| compound | symmetry | system | measured | theory | result |
|---|---|---|---|---|---|
| D022 TaPd3 | - | +1.6% strain applied along the [100] axis | unstrained TaPd3 (I4/mmm): volume = 15.01 Å³/atom (diffraction) | r2SCAN meta-GGA | volume 15 Å3/atom |
| Sc4Pd5In | P4/mmm | - | - | DFT (PBEsol) | volume 17 Å3/atom |
| tetragonal Hf4MoGa | P4/mcc | in the Hf4FeGa lattice | - | r2SCAN meta-GGA | average nearest-neighbor distance ⟨d_NN⟩ 2.774 Å; average nearest-neighbor distance at the 10-coordinate Mo site 2.774 Å |
| trigonal HgO | P3221 | -1% strain applied along the [11-20] axis | - | HSE06+D3 | calculated minimum vertical band gap 2.797 eV; energy difference ΔE with respect to the unstrained lattice 0.157 meV/atom; applied uniaxial stress (σ > 0 for tension) -0.338 GPa |